Calculated properties

ScAuGa (space group P-62m) | SevenNet-0 (machine-learned potential) | bulk modulus K 103 GPa
ordered Mg0.5Cd0.5Sn2O3 (space group Pm), -1% equibiaxial strain in (001) | PBEsol+D3(BJ) | calculated electronic band gap 0.0 eV
MoZrSnSe6 (space group P312) | rev-vdW-DF2 | single-crystal elastic constant C44 17.53 GPa | ν_VRH 0.274
BaAg2SiSe2Te2 (space group Fmm2), +1% uniaxial strain along [001] | GGA-PBEsol | calculated electronic band gap 0.2 eV
Ba2SrTi3O9 (space group Amm2), -3% equibiaxial strain in (010) | GGA-PBEsol | lattice parameter along the a axis 3.817 Å | unit-cell parameter b 17.11 Å | unit-cell parameter c 5.469 Å | mass density 6.042 g/cm^3 | mean NN distance 2.050 Å | shortest Ba–X distance (X in the first shell) 2.676 Å
MgZr3P (space group Pm-3m) | SCAN | calculated electronic band gap 0.0 eV
Ac2SeTeH2 (space group P-3m1) | r²SCAN | G_VRH 42.11 GPa | E_Hill 103.2 GPa | single-crystal elastic constant C11 121.1 GPa | single-crystal elastic constant C12 34.45 GPa | single-crystal elastic constant C13 37.26 GPa
gallium orthoarsenate (space group P21/c), cell parameters taken from ScAsO4 | HSE | calculated electronic band gap 1.8 eV
In3Ga3P2As4 (space group P3m1), +0.8% equibiaxial strain in (11-20) | r²SCAN | strain along the (11-20) plane normal -0.475 %
MgBi2O6 (space group C2/m) | GGA-PBEsol | average volume per atom 12 Å³ per atom
ordered Sr0.75Ca0.25CdO2 (space group Pm), cell parameters taken from Sr3CaZn4O8 | HSE | calculated electronic band gap 2.1 eV
magnesium telluride (space group F-43m), +1% biaxial strain parallel to (110), zero out-of-plane strain | GW (G0W0@PBE) | calculated electronic band gap 3.6 eV; vs observed: unstrained MgTe (F-43m): band gap = 3.5 eV (quoted in the Experimental column of Table 1)
B8P6SbAs (space group Amm2), -3.6% uniaxial strain along [001], other dimensions held | GLLB-SC | calculated Eg^dir 1.164 eV
BaLaMn2S5 (space group P4/mmm) | PBEsol+DMFT | largest screened d-shell local moment in the paramagnetic phase 3.862 μ_B | maximum equal-time d-shell moment 3.987 μ_B
EuAg2Si2 (space group I4/mmm), -1.6% equibiaxial strain in (110) | PBEsol+SOC | calculated electronic band gap 0.0 eV
Zr2WTi2C5 (space group R-3m), at p = 8 GPa | HSE | average DOS within approximately ±0.4 eV of the Fermi level 0.169 states/eV per atom
tetragonal rutile stannic oxide | HISS | calculated Eg^dir 4.391 eV; vs observed: band gap = 3.6 eV (tetragonal)
Na2OsCl6 (space group R-3), -1.5% equibiaxial strain in (0001) | rVV10 | largest atomic spin magnetic moment 1.267 μ_B | ΔE vs. the undeformed cell 1.524 meV atom⁻¹ | mean in-plane stress (negative in compression) -0.718 GPa
Mn2Rh3Ge (space group P-3m1), at 6 GPa | r²SCAN | average volume per atom 13 Å³ per atom
CuAl3 (space group P63/mmc), cell parameters taken from RhAl3 | HSE | calculated electronic band gap 0.0 eV
TiAsTe4 (space group P2/m) | rev-vdW-DF2 | ΔHf -0.3 eV atom⁻¹
TcCuF6 (space group R-3) | RPA@r²SCAN | ΔHf -1.8 eV atom⁻¹
carbon (space group Ia-3) | r²SCAN | average volume per atom 6 Å³ per atom; vs observed: C (Fd-3m): volume = 5.67 Å³/atom (293 K, diffraction)
CH3GeNO (space group Pnma) | HSE06+D3 | calculated electronic band gap 6.6 eV
Ag12Sn3Au (space group Fmm2) | PET-MAD-S 1.6 (machine-learned potential) | average volume per atom 18 Å³ per atom
CsCl-type MgY | GW (G0W0@PBE) | calculated electronic band gap 0.0 eV
CaMg2Ir (space group Cmcm) | SCAN | average DOS within approximately ±0.2 eV of the Fermi level 0.390 states/eV per atom
Mg2CuScS4 (space group Pmm2) | LDA (remark: doubtful: it includes the strain energy of another functional's geometry) | relative energy vs. I-42m ordering 48.29 meV atom⁻¹
HfPtGe (space group P-62m) | PET-MAD-S 1.6 (machine-learned potential) (remark: doubtful: the cell is unstable against strain in DFT) | bulk modulus K 164 GPa
Ga5AlP2Sb4 (space group C2) | HSE | calculated Eg^dir 1.294 eV
Ag2HgSiS4 (space group Pmn21), -4.5% biaxial strain in the (001) plane | evGW0@r²SCAN | calculated Eg^dir 1.589 eV | median of the optical transition energies 6.455 eV
ordered NbS1.5Te0.5, two-dimensional crystal, uniaxial strain εxx = +1.6%, x ∥ shortest lattice vector | WC | average DOS within approximately ±0.2 eV of the Fermi level 0.808 states/eV per atom